formula; space group; system; method; remark; result; lab value
AlGaFe; P4/nmm; -; r²SCAN; -; net magnetization 0.00 μB/atom; -
In3CuSr2; Cm; -; r²SCAN; -; "density ρ 5.89 g/cm3; formation energy ΔE_cp relative to the most competing phases 50 meV per atom; crystal binding energy relative to isolated atoms 2.90 eV/atom; D(E_F) 0.60 per eV per atom"; -
In2NbTi3N2; P3m1; -; GGA-PBEsol; -; volume 14.3 Å³/atom; -
RhMnPrSi2; I-4m2; -; r²SCAN; -; K_0 125 GPa; -
Ag3SbSe2S2(100) surface; C2; -; r2SCAN+rVV10; -; ionization potential (IP) 5.77 eV; -
Fe2Ir3; I4/mmm; (107) surface; r²SCAN; -; work function φ 5.09 eV; -
SbSiSe; C2/m; -; r2SCAN+rVV10; -; net magnetization 0.00 μB/atom; -
Zr4MgO9; C2/m; -; r²SCAN; -; "rigidity modulus 75 GPa; Young's modulus E 197 GPa"; -
CdMg2TeSe2; Cmc21; -; HSEsol; -; formation enthalpy -1.08 eV/atom; -
NaSbSe2; R-3m; -; r²SCAN; -; "density ρ 4.86 g/cm3; formation energy ΔE_cp relative to the most competing phases 33 meV per atom; crystal binding energy relative to isolated atoms 2.89 eV/atom"; NaSbSe2 (β, NaCl type, high-temperature modification, Fm-3m): density = 4.73 g/cm³ (X-ray density)
CdCrO4; Cmcm; -; r²SCAN; -; "rigidity modulus 27 GPa; Young's modulus E 70 GPa"; -
PbZrF6; Cmme; -; the RPA on formation and cohesion (on r2SCAN's orbitals); -; RPA cohesive energy 5.04 eV/atom; -
Y2WO6 (yttrium oxytungstate); I-42m; -; r²SCAN; -; net magnetization 0.00 μB/atom; -
Ag2KCl3; Immm; -; r2SCAN+rVV10; -; K_0 30 GPa; -
rosiaite-type manganese(II) antimonate; -; -; HSE; -; "calculated direct band gap 3.17 eV; density ρ 5.96 g/cm3; formation energy ΔE_cp relative to the most competing phases 22 meV per atom"; MnSb2O6 (P321): band gap = 1.78 eV (nanostructure, photoacoustic spectroscopy)
PrNa2CsSb2O6; P-3; -; r2SCAN+rVV10; -; formation enthalpy -2.10 eV/atom; -
AlMgLiF6; P321; -; r2SCAN+rVV10; -; "density ρ 3.23 g/cm3; formation energy ΔE_cp relative to the most competing phases -15 meV per atom; crystal binding energy relative to isolated atoms 5.15 eV/atom"; -
RuCuO4; Pnc2; -; r²SCAN; -; formation enthalpy -0.85 eV/atom; -
brownmillerite Sr2In2O5; Ima2; -; G0W0 from HSE06; -; "min. E_g^dir (G0W0, HSE06 start) 3.23 eV; excess of the smallest direct quasiparticle bandgap over the fundamental one in one-shot GW from HSE06 0.00 eV"; -
TaCuAg2Te4; P-42m; -; an optimally tuned hybrid (PBE-based, with a spin-orbit correction); -; calculated direct–fundamental bandgap difference (optimally tuned hybrid functional) 0.57 eV; -
cervantite (antimony dioxide); -; -; HSE; -; calculated energy band gap 3.29 eV; band gap = 3.26 eV (powder, UV-vis absorption at room temperature)
orthorhombic lanthanum scandium oxide; Pnma; -; the RPA on the bulk modulus (on r2SCAN's orbitals); -; random phase approximation (RPA) bulk modulus B 172.4 GPa; -
spinel nickel orthogermanate; -; -; HSE; -; net magnetization 0.00 μB/atom; -
Ni6La12Te; Im-3; -; r²SCAN; the magnetic order is undecided; net magnetization 0.00 μB/atom; -